MnPtCoNi₅ [Pmmm]
functional: LDA
magnetic moment: 0.92 μB per atom

Pt4GeV [P-6m2], -1.2% biaxial strain in the (0001) plane
functional: r2SCAN
magnetic moment: 0.31 μB per atom

Hf4Zr3Mn [Pmm2], +3.38% shear strain between [001] and [010]
functional: LDA
magnetic moment: 0.42 μB per atom

Na₂CrOF₄ [Cmcm]
functional: r2SCAN
magnetic moment: 0.25 μB per atom

NbMo₂ReS₈ [P3m1], +3% biaxial (0001) strain at constant perpendicular cell length
functional: LDA
magnetic moment: 0.00 μB per atom

HfCrSb₂ [P3̄m1]
functional: PBE
remark: not the ground state
magnetic moment: 0.68 μB per atom

Fe₃Ni₂ [P4/mmm]
functional: WC
magnetic moment: 1.78 μB per atom
measured: Fe0.6Ni0.4 (alloy, Fm-3m): saturation moment per atom = 1.673 μB (5 K, SQUID magnetometry)

Mg₂YVO₆ [Cmcm]
functional: PBE+U
magnetic moment: 0.00 μB per atom

NiO [R-3m], +2.4% biaxial strain in the (11-20) plane
functional: PBEsol
magnetic moment: 0.00 μB per atom

CrNbS₄ [Cmmm], (001) plane strained biaxially by -1.5%
functional: PBEsol
magnetic moment: 0.41 μB per atom

alpha-CoSO₄, magnetic moments reversed on every other (001) plane
functional: PBE
magnetic moment: 0.00 μB per atom

hexagonal Gd2O3 [P-3m1], +0.5% biaxial strain in the (0001) plane
functional: PBEsol
magnetic moment: 2.80 μB per atom